Ni4Sn5Ge3 (space group P-43m) | HSE06 hybrid DFT | theoretical energy gap 0.0 eV
Ag2InSnSb2 (space group R3m) | BEEF-vdW | theoretical energy gap 0.0 eV
B1 indium nitride, sheared by +6.75% between the [110] and [001] axes | r2SCAN meta-GGA | theoretical energy gap 0.2 eV [measured: unstrained InN (P63mc): band gap = 0.7 eV (photoluminescence)]
tin zinc sulfide SnZnS2 (space group R3m, #160), (0001) in-plane biaxial strain of -0.75% | HSE06 hybrid DFT | theoretical energy gap 1.6 eV
At4AuIn (space group I-4, #82) | DD-RSH-CAM | theoretical energy gap 2.2 eV
Ni3Zn3Ga (space group R-3m) | HISS | theoretical energy gap 0.0 eV
hafnium tantalum carbide Hf3TaC4 (space group Cmmm, #65) | r2SCAN meta-GGA | theoretical energy gap 0.0 eV
BiSbAs2 (space group R3m) | PBEsol+D3 | theoretical energy gap 0.0 eV
Mo3S2Se3Te (space group Cm, #8) | r²SCAN0 | theoretical energy gap 2.0 eV
zinc sulfide (ZnS) (space group P3m1, #156) | HSE06 hybrid DFT | theoretical energy gap 3.4 eV [measured: ZnS (sphalerite, F-43m): band gap = 3.8 eV (p-type)]
Ba3Ta2O8 (space group R-3m) | HSE06 hybrid DFT | theoretical energy gap 6.1 eV
Lu2In2S (space group R-3m) | HISS | theoretical energy gap 0.0 eV
tantalum ruthenium vanadium nitride Ta2Ru3VN6 (space group P-6m2, #187), cell parameters taken from Ta2Nb3VN6 | DFT-LDA | theoretical energy gap 0.0 eV
wurtzite BeO (space group P63mc), -0.75% uniaxial strain along [0001] | HSE06 hybrid DFT | theoretical energy gap 9.6 eV [measured: unstrained BeO (P63mc): band gap = 10.59 eV (ground-state structure, not zinc-blende)]
La3AlO (space group Pm-3m), on the lattice of La3SnO | r2SCAN meta-GGA | theoretical energy gap 0.0 eV
lead cadmium sulfide Pb4CdS5 (space group R-3m, #166) | revPBE0 | theoretical energy gap 1.8 eV
tin silicide SnSi5 (space group P2/m, #10) | DFT (PBEsol) | theoretical energy gap 0.0 eV
Sc-Pd-Cd-Zn compound ScPdCdZn (space group F-43m, #216), cell parameters taken from ScPdAuZn | HSE03+SOC | theoretical energy gap 0.0 eV
zirconium cadmium nitride Zr2CdN (space group Cmcm, #63) | r²SCAN+rVV10 | theoretical energy gap 0.0 eV
kesterite-type Cu2GeTe4Zn, ε_biax = +1% in the (110) plane, all other strains zero | BEEF-vdW | theoretical energy gap 0.0 eV
Ta-W compound TaW3 (space group P2/m, #10) | HSE03+SOC | theoretical energy gap 0.0 eV
anti-CdI2-type dititanium oxide | HSE12s | theoretical energy gap 0.0 eV
W-Mo-Pt compound WMoPt2 (space group Pmm2, #25) | AM05 | theoretical energy gap 0.0 eV
scandium aluminate (ScAlO3) (space group Pmn2_1, #31) | HLE17 | theoretical energy gap 4.6 eV